Calculated properties

| Compound | Space group | System | Method | Calculated smallest direct gap [eV] | experimental value |
|---|---|---|---|---|---|
| InGaS3(11-20) | R3c, no. 161 | film 6.4 angstroms in thickness | PBEsol | 1.325 | bulk InGaS3 (P61): band gap = 2.73 eV (imaging spectroscopic ellipsometry) |
| zincblende indium nitride(110) | - | film 14.3 angstroms in thickness | PBE+D3(BJ) | 0.318 | bulk InN (zincblende, F-43m): band gap = 0.61 eV (direct) |